DFT results

crystal  symmetry  case  method  remark  result  experiment
BiSb3S2Te4  R3m  +1.2% biaxial strain parallel to (001)  PBE+D3(BJ)  -  mean atomic volume 29.4 Å3/atom  -
rhombohedral Sb  R-3m  +0.75% biaxial strain parallel to (0001)  WC  doubtful  density of states N(E) averaged over approximately E_F ± 0.2 eV 0.072 states/eV per atom  -
ZrTaSi2  P21/m  -  WC  -  theoretical energy gap 0.00 eV  -
CdCuO2  P4/mmm  -  DFT-LDA  -  mean atomic volume 11.0 Å3/atom  -
alpha-Ge  -  -  DFT (PBE)  -  mean atomic volume 23.9 Å3/atom  volume 22.63 Å³/atom (298 K, diffraction)
delta-TiH2  -  +2.4% strain applied along the [111] axis  PET-MAD-S 1.6 (machine-learned potential)  -  frequency of the lowest Γ-point optical mode (negative values denote imaginary frequencies) 1076 1/cm  -
Al6GaP7  Cm  -1% biaxial strain parallel to (010)  MACE-MPA-0+D3(BJ) (machine-learned potential)  -  mean atomic volume 19.9 Å3/atom  -
Ni2CoSi6  P-3m1  +0.75% biaxial strain parallel to (0001)  revPBE  -  mean atomic volume 13.6 Å3/atom  -
B3PAsSb  Imm2  -  DFT-LDA  -  harmonic mean of the directional hole effective masses 0.243 m_0; G_Hill 119.7 GPa; aggregate Young's modulus Y (VRH) 279.5 GPa; Hill-averaged Poisson ratio 0.168; theoretical Vickers hardness (H_v, empirical model) 18.07 GPa  -
TiZr2HfO8  Cmm2  -4.5% biaxial strain parallel to (001)  DFT (PBEsol)  -  harmonic mean of the directional hole effective masses 1.995 m_0; strain energy E_s 59.28 meV per atom; average in-plane normal stress (+ tensile, − compressive) -17.95 GPa  -
MgZnGa4O8  F-43m  -1.2% biaxial strain in the (110) plane  SevenNet-l3i5 (machine-learned potential)  -  strain energy E_s 2.943 meV per atom; average in-plane normal stress (+ tensile, − compressive) -3.660 GPa  -
rock-salt ZrN  -  -  RPBE  without LO-TO splitting  top zone-centre optical mode 465 1/cm  -
TaPt4S10  C2/m  -2% biaxial strain in the (100) plane  GFN1-xTB (tight binding)  -  density of states N(E) averaged over approximately E_F ± 0.4 eV 0.269 states/eV per atom  -
TiO  P-62m  -  DFT-LDA  -  formation energy per atom -3.04 eV per atom  TiO (phase not stated): formation enthalpy -542.7 kJ/mol (298.15 K)
VNaO2  C2/m  +2.4% biaxial strain parallel to (100)  r²SCAN+rVV10  -  theoretical energy gap 0.00 eV  -
Mn3O4  Fdd2  -  DFT (PBEsol)  -  lattice constant a 8.134 angstrom; lattice parameter b 9.281 angstrom; lattice parameter c 7.982 angstrom; volumetric mass density 5.045 g/cc; avg. NN distance r_NN 1.909 angstrom  Mn3O4 (hausmannite, I41/amd): density 4.84 g/cm³ (given as specific gravity)
GeSn5N8  Pm  -  PET-OMAD-S+D3(BJ) (machine-learned potential)  -  mean atomic volume 15.1 Å3/atom  -
InAlSb2  P-4m2  -  GW (G₀W₀@PBE)  -  theoretical energy gap 0.78 eV  -
TaNbO5  Pm  -1% uniaxial strain along [001]  DFT (PBE)  -  harmonic mean of the directional hole effective masses 1.907 m_0  -
Ga2In2P3Sb  Cmm2  Imm2 configuration  DFT (PBE)  doubtful: it includes the strain energy of another functional's geometry  formation energy per atom -0.19 eV per atom  -
ordered Si2.5Ge1.5C  I-4m2  -  PET-OMAD-S (machine-learned potential)  -  formation energy per atom 0.22 eV per atom  -
BeLa3PS4  P-43m  -  GW (G₀W₀@PBE)  -  theoretical smallest valence-to-conduction band gap at the same k-point 2.296 eV  -
Na3AsP2H18  P-3m1  -  revPBE+D3  -  mean atomic volume 8.6 Å3/atom  -
Al2GaP2As  Imm2  sheared by +1.5% between the [001] and [100] axes  CHGNet 0.3.0+D3(BJ) (machine-learned potential)  -  strain energy E_s 0.320 meV per atom; τ 0.193 GPa  -
ReWS2Se2  P-6m2  -  DFT-LDA  -  density of states N(E) averaged over approximately E_F ± 0.2 eV 0.437 states/eV per atom  -
hcp Ir  P63/mmc  under biaxial strain of +2% in the (0001) plane, other dimensions fixed  DFT (PBEsol)  doubtful  average band velocity magnitude at E_F 4.859 10⁵ m/s  -
LiLa  Pm-3m  -  r²SCAN+rVV10  -  formation energy per atom 0.15 eV per atom  -
ZrSiO4  F-43m  -  WC  -  formation energy per atom -3.01 eV per atom  ZrSiO4 (phase not stated): formation enthalpy -2023.8 kJ/mol (298 K)
InS  P-6m2  -  PET-MAD-S 1.6+D3(BJ) (machine-learned potential)  -  frequency of the lowest Γ-point optical mode (negative values denote imaginary frequencies) 21.85 1/cm  -
NbSiC2  P63mc  -  MACE-MPA-0 (machine-learned potential)  -  formation energy per atom -0.03 eV per atom  -
MoTi  Cmmm  -  DFT (PBEsol)  -  transverse acoustic velocity v_T in polycrystalline form 2.430 km s⁻¹; Debye temperature (elastic) 328.9 K  -
AlB2N3  Fmm2  at 1.5 GPa  DFT (PBE)  doubtful  harmonic mean of the directional hole effective masses 1.382 m_0  -